Calculated properties

r²SCAN predicts that the (011) surface of K2ZrO3 (Pnma) has an IP of 3.74 eV. an estimate of Ce³⁺'s light (r²SCAN+U ΔSCF and a learned potential's force constants) predicts that CaAl2O4 (P21/m) has an estimated Stokes shift for trivalent cerium of 0.20 eV and an estimated bandwidth of each component of the Ce³⁺ emission doublet at room temperature of 194 meV. r²SCAN+rVV10 predicts that LiGe3Te4 (201) (Cmmm) has a work function φ of 4.96 eV. HSE06 gives MnSn2O6 (Pbcn) a calculated band-gap energy of 3.36 eV. r²SCAN predicts that KPd2Se3 (P-3m1) has a bulk modulus B0 of 26 GPa. r²SCAN gives BiCo2O6 (P-31m) a V/N of 10.5 Å^3/atom. HSE06 gives CaSnO3 (Pnma) a calculated minimum direct band gap of 4.29 eV. r²SCAN gives copper dissolved at low concentration in Ru2Rh3 (C2/m) a solution energy of Cu relative to its pure element of 0.28 eV, a copper solution energy E_sol at saturation of 0.28 eV, a misfit volume of Cu of -1.2 Å³ and a solution enthalpy difference (at saturation minus from the element) of 0.00 eV. r²SCAN predicts that the (311) surface of PbTi2O6 (Pbcn) has an IP of 7.33 eV. the study of a defect (r²SCAN, against HSE06's band edges, with one trapped carrier's self-interaction removed) predicts that a F_i center in keutschite (AgCu2AsS4) has a defect formation energy at mid-gap under the most favorable growth conditions of 1.44 eV and an interstitial formation energy at mid-gap (elemental reference) of -1.41 eV. r²SCAN+rVV10 gives Na2ReBr6 (R-3) a maximum local magnetic moment of 1.99 μ_B, a magnetisation μ0M of 0.00 T and a FM stabilisation energy against the most favourable competing order of -9 meV per magnetic atom. r²SCAN predicts that Y2CoAl4Ge2 (I4/mmm) has a rigidity modulus of 73 GPa and an E-modulus of 176 GPa. r²SCAN+rVV10 predicts that LaAl4 (I4/mmm) has a rigidity modulus of 31 GPa and an E-modulus of 82 GPa. r²SCAN+rVV10 predicts that Sc3PN (023) (Cmcm) has a work function φ of 3.39 eV. r²SCAN, against HSE06's band edges gives interstitial Ni in Ag2ZnIn2S5 (Cm) a donor level below the CBM of 0.24 eV and a depth of the deepest CTL from the closest band edge of 0.24 eV. r²SCAN+rVV10 gives CaB2C2 (I4/mcm) a crystal density of 2.72 g/cm³, a signed distance to the hull of all other phases (positive above) of -80 meV per atom and a cohesion energy of 6.49 eV atom⁻¹.